At the HSE level, AgFeS2 [I-4] shows a calculated smallest direct gap of 2.131 eV and a largest spin moment on one atom of 3.794 μB. When unstrained LiO (P63/mmc) is measured, the optical gap is 3.0 eV (powder, 295 K, UV/Vis diffuse reflectance). At the GLLB-SC level, hexagonal LiO [P63/mmc] (-1% biaxial strain in the (11-20) plane) shows a calculated smallest direct gap of 4.441 eV. At the LDA level, Zn6S2Te3Se [P1] shows a calculated smallest direct gap of 1.277 eV. At the MACE-MPA-0 (machine-learned potential) level, tetragonal Fe3V [I4/mmm, no. 139] shows a volume of 11.6 Å³/atom.